formula  symmetry  system  method  result  experiment
Ba3Sc2Si3Te12  Ia-3d  -  r2SCAN+rVV10  enthalpy of formation -1.0 eV/atom  -
Pt8Ir2Te3Se17  Pm  -  HSE06 hybrid DFT  calculated electronic band gap 0.4 eV  -
iridium monoboride  P-6m2  -  Meep, on r2SCAN  contrast for dense lines and spaces on the mask 98.3 %; mask-induced best-focus difference between two pitches 5.9 nm  -
caesium hexatantalate  I4/m  temperature: 300  r2SCAN meta-GGA  lattice contribution to the thermal conductivity at room temperature, maximized over direction (Boltzmann equation, r2SCAN functional) 0.54 W/(m K); κL (avg., isotopically pure, 300 K, r2SCAN-BTE) 0.51 W/(m K); Γ_4ph/Γ_total of heat-carrying phonons at room temperature (r2SCAN, BTE) 13.0 %; mean free path above which phonons carry half of the heat at room temperature (Boltzmann transport, r²SCAN) 8.1 nm; κL along a at room temperature (BTE, r2SCAN) 0.50 W/(m K); r2SCAN lattice thermal conductivity κL in the b direction at room temperature from the phonon Boltzmann equation 0.50 W/(m K)  -
ZnGa12As2Te13  Cm  -  r2SCAN+rVV10  enthalpy of formation -0.4 eV/atom  -
B3 aluminium antimonide  -  -  r2SCAN+rVV10  enthalpy of formation -0.2 eV/atom  formation enthalpy = -50.4 kJ/mol, or -0.261 eV per atom
LaMnB4(131) slab  Cmmm  -  r2SCAN meta-GGA  E_vac − EF 3.2 eV  -
Li2Cu7NbV2Te12  Cmm2  temperature: 600, bands: hse06, carriers: holes, doping: 19  perturbation theory (r2SCAN)  electronic dielectric constant supplied to AMSET 9.1  -
K3PtIn  P-3m1  -  r2SCAN meta-GGA  density ρ 3.01 g cm⁻³; cohesive energy Ec 2.33 eV/atom; N(EF) 0.51 per eV per atom  -
TaMo3  Imma  -  r2SCAN meta-GGA  enthalpy of formation -0.1 eV/atom  -
W5MoTe12  P-62m  -  HSE06 hybrid DFT  V/N 27 Å³/atom  -
Bi4Ta6Nb12O13  P4/mmm  -  r2SCAN meta-GGA  enthalpy of formation -1.6 eV/atom  -
W9O22N2  Cmmm  -  GGA-PBEsol  density ρ 7.68 g cm⁻³; formation energy with respect to competing phases 38 meV atom⁻¹; N(EF) 0.29 per eV per atom  -
Pd2Ga2O7  C2/m  -  r2SCAN meta-GGA  modulus of rigidity (G) 38 GPa; Young modulus 97 GPa  -
Cu3WO6  Pa-3  temperature: 300  Boltzmann equation in r2SCAN+U  mean relative phonon linewidth at room temperature (r2SCAN+U) 5.8 %; κC/(κP + κC) at room temperature (r2SCAN+U phonon BTE) 32.39 %  -
magnesium wolframate  F-43m  element: Mg  harmonic phonons in HSE06 (as a correction to r2SCAN's)  lowest HSE06 optical phonon frequency at Γ (negative if imaginary) 56 cm⁻¹; HSE06 hybrid-functional frequency of the top Gamma-point mode excluding the LO shift 1064 cm⁻¹; lowest phonon frequency at cell-doubling wavevectors (HSE06, negative if imaginary) 16 cm⁻¹; largest imaginary phonon frequency (HSE06, given as negative, 0 if none) 0 cm⁻¹; upper limit of the phonon spectrum calculated with HSE06 1066 cm⁻¹; average phonon frequency (HSE06) 395 cm⁻¹  MgWO4 (P2/c): highest zone-centre phonon = 917 cm⁻¹ (Raman spectroscopy)
Rh11VO18  Pc  -  r2SCAN+U  modulus of rigidity (G) 119 GPa; Young modulus 309 GPa  -
Ca7LaPt2  C2  -  r2SCAN meta-GGA  V/N 37 Å³/atom  -
orthorhombic zinc monoarsenide  -  temperature: 300, bands: hse06, carriers: electrons, doping: 19  perturbation theory (r2SCAN)  electronic dielectric constant supplied to AMSET 16.5  -
Ti6PbTe(201) slab  Pm-3  -  r2SCAN+rVV10  E_vac − EF 4.0 eV  -
Ag3Au2Sb(10-10) slab  P-62m  -  r2SCAN+rVV10  surface energy γ 0.9 J/m2  -
MnIn(201) slab  P4/mmm  -  r2SCAN meta-GGA  surface energy γ 0.9 J/m2  -
VCr3SiB4  Imm2  -  r2SCAN meta-GGA  formation energy with respect to competing phases 34 meV atom⁻¹; N(EF) 0.34 per eV per atom  -
CsHf2V3O12  R-3c  -  r2SCAN+U  V/N 17 Å³/atom  -